DFT results

1. PbTi2SnO6 (P4mm): LAK volume per atom 14.0 A^3/atom
2. spinel CuCo2O4: GGA-PBE volume per atom 9.6 A^3/atom
3. ordered Cd0.5Zn0.5Se (P3m1): PET-OMat-S+D3(BJ) (machine-learned potential) volume per atom 25.6 A^3/atom
4. Eu2AlSi (C2/c): PBE+U volume per atom 27.6 A^3/atom
5. GeYSbS4 (I-4m2): PET-MAD-S 1.6 (machine-learned potential) volume per atom 23.4 A^3/atom
6. alpha-MoSi2 (I4/mmm), uniaxial strain ε = +2.4% along [001]: TPSS volume per atom 13.6 A^3/atom [measured: unstrained MoSi2 (I4/mmm): volume 13.42 Å³/atom (diffraction)]
7. ordered Al0.25Ga0.75N (Cm): PET-MAD-S 1.6 (machine-learned potential) volume per atom 11.1 A^3/atom
8. Fe3CoPdNi (Amm2): PET-OMat-S (machine-learned potential) volume per atom 12.1 A^3/atom